| formula | symmetry | functional | calculated energy band gap [eV] | experiment |
|---|---|---|---|---|
| tetragonal zinc cyanamide | I$\bar{4}$2d, no. 122 | G0W0 with spin-orbit coupling | 5.7 | band gap 4.32 eV (indirect gap) |